Calculated properties

At the r²SCAN level, Mg3MoO6 in R-3 shows a main component V_zz of the EFG tensor at Mg of 1.38 ×10²¹ V/m², a (V_xx − V_yy)/V_zz at the Mg site of 0.77, a Mg quadrupolar coupling magnitude of 6.66 MHz and a highest nuclear quadrupole resonance frequency of magnesium of 1.83 MHz.
At the r2SCAN+rVV10 level, Ca2RhP in R3m, #160 shows a fraction of daylight transmitted by a 10-nm-thick film of 62 %, a spectral width of the hyperbolic regime of 0.36 eV and an average imaginary part of the interband relative permittivity (800–2500 nm) of 25.
According to r²SCAN, Li3Pd3Zn2 in R3m, #160 has an avg. Bader vol. (Li) of 3.3 Å³, an avg. Bader vol. (Pd) of 22.6 Å³ and an avg. Bader vol. (Zn) of 15.5 Å³.
At the r2SCAN+rVV10 level, C22H10Cl4N2 in P-1, #2 shows a V/N of 12.0 Å³/atom. In the lab, it shows a volume of 12.57 Å³/atom (174 K, diffraction).